Computed values

SevenNet-0 (machine-learned potential) predicts that Fe5Ga2Ge in I4/mmm, tetragonal (remark: without LO-TO splitting) has a highest optical phonon frequency at Γ of 253 cm-1.
PET-MAD-S 1.6 (machine-learned potential) predicts that RbK4CuAs2 in R-3m, rhombohedral (remark: without LO-TO splitting) has a highest optical phonon frequency at Γ of 254 cm-1.
PET-OMAD-S (machine-learned potential) predicts that Ga7N3P3As in Imm2, orthorhombic (remark: without LO-TO splitting) has a highest optical phonon frequency at Γ of 523 cm-1.
PET-OMat-S (machine-learned potential) predicts that InGaNAs in Cm, monoclinic (remark: without LO-TO splitting) has a highest optical phonon frequency at Γ of 510 cm-1.
EAM (force field) gives TiFe2Al in P4/mmm, tetragonal (-0.75% biaxial strain in the (100) plane) (remark: without LO-TO splitting) a highest optical phonon frequency at Γ of 265 cm-1.
MACE-MPA-0 (machine-learned potential) gives TiCoGe in P63/mmc, hexagonal (remark: without LO-TO splitting) a highest optical phonon frequency at Γ of 310 cm-1.
PBEsol gives AuGaS2 in I-42d (remark: without LO-TO splitting) a highest optical phonon frequency at Γ of 346 cm-1.
PET-MAD-S 1.6+D3(BJ) (machine-learned potential) predicts that RaSrSTe in R3m, rhombohedral (remark: without LO-TO splitting) has a highest optical phonon frequency at Γ of 194 cm-1.
PET-MAD-S 1.6+D3(BJ) (machine-learned potential) gives C15H7Cl2N4O2 in P21/c, monoclinic (remark: without LO-TO splitting) a highest optical phonon frequency at Γ of 3224 cm-1.
PET-MAD-S 1.6 (machine-learned potential) gives Ti15Al6Bi2As in Fmmm, orthorhombic (remark: without LO-TO splitting) a highest optical phonon frequency at Γ of 315 cm-1.
PET-OMat-S (machine-learned potential) predicts that Cd7HgSe7Te in P3m1 (remark: without LO-TO splitting) has a highest optical phonon frequency at Γ of 183 cm-1.
HSE06 gives MoCr3Al2C2 in P3m1, trigonal (remark: without LO-TO splitting) a highest optical phonon frequency at Γ of 723 cm-1.
PET-OMat-S (machine-learned potential) gives Sc4Fe in I4/m, tetragonal (remark: without LO-TO splitting) a highest optical phonon frequency at Γ of 245 cm-1.
HSE06 gives NbWMo4 in Cmmm, orthorhombic (remark: without LO-TO splitting) a highest optical phonon frequency at Γ of 292 cm-1.
rVV10 predicts that K2PdHg2Cl8 in C2/m, monoclinic (remark: without LO-TO splitting) has a highest optical phonon frequency at Γ of 321 cm-1.
SevenNet-0 (machine-learned potential) predicts that YSn2 in P6/mmm (remark: doubtful: it relaxed to a cell whose proportions differ from the given one's by over 8%; without LO-TO splitting) has a highest optical phonon frequency at Γ of 82 cm-1.
PET-OMat-S (machine-learned potential) gives Li3CrH6 in C2/m (remark: without LO-TO splitting) a highest optical phonon frequency at Γ of 1755 cm-1.
PET-OMat-S (machine-learned potential) predicts that Ti2Sb2TeSe in Imm2, orthorhombic (remark: without LO-TO splitting) has a highest optical phonon frequency at Γ of 272 cm-1.
LDA gives Fe2Mn in Cmcm, orthorhombic (remark: without LO-TO splitting) a highest optical phonon frequency at Γ of 300 cm-1.
MACE-MPA-0 (machine-learned potential) gives BaMgAg2Nb2O8 in P-3, trigonal (remark: without LO-TO splitting) a highest optical phonon frequency at Γ of 781 cm-1.
PET-OMat-S (machine-learned potential) predicts that In4B2N4AsP in Cm, monoclinic (remark: without LO-TO splitting) has a highest optical phonon frequency at Γ of 908 cm-1.
PET-OMat-S (machine-learned potential) predicts that Pb5Se4Te in P63/mmc (remark: without LO-TO splitting) has a highest optical phonon frequency at Γ of 130 cm-1.
HSE06 predicts that SrLi2Pd in Cmcm, orthorhombic (remark: without LO-TO splitting) has a highest optical phonon frequency at Γ of 354 cm-1.
MACE-MPA-0 (machine-learned potential) predicts that MnFePt4Ga2 in P4/mmm, tetragonal (remark: without LO-TO splitting) has a highest optical phonon frequency at Γ of 226 cm-1.
MACE-MPA-0 (machine-learned potential) gives W3Hf2Ta3C8 in P2/m, monoclinic (remark: without LO-TO splitting) a highest optical phonon frequency at Γ of 651 cm-1.
rVV10 gives C28H30O2S2 in P-1, triclinic (at 4 GPa) (remark: doubtful: the cell isn't fully relaxed; without LO-TO splitting) a highest optical phonon frequency at Γ of 3161 cm-1.
PET-OMat-S (machine-learned potential) gives Be4FeSi in F-43m (remark: without LO-TO splitting) a highest optical phonon frequency at Γ of 941 cm-1.
MACE-MPA-0 (machine-learned potential) gives SbTeO in I4/mmm, tetragonal (remark: doubtful: it relaxed to a cell whose proportions differ from the given one's by over 8%; without LO-TO splitting) a highest optical phonon frequency at Γ of 342 cm-1.
Experimentally, ZrO2 (monoclinic, P21/c) has a highest zone-centre phonon of 753 cm⁻¹ (powder, Raman spectroscopy). PBEsol predicts that polar orthorhombic zirconia (remark: without LO-TO splitting) has a highest optical phonon frequency at Γ of 712 cm-1.
PET-MAD-S 1.6 (machine-learned potential) gives Cd5ZnSe3Te3 in P3m1, trigonal (remark: without LO-TO splitting) a highest optical phonon frequency at Γ of 216 cm-1.
SevenNet-0 (machine-learned potential) predicts that NaSc2BiO6 in R3, rhombohedral (remark: without LO-TO splitting) has a highest optical phonon frequency at Γ of 608 cm-1.
MACE-MPA-0 (machine-learned potential) predicts that FeGaIn in Pmmm, orthorhombic (remark: without LO-TO splitting) has a highest optical phonon frequency at Γ of 234 cm-1.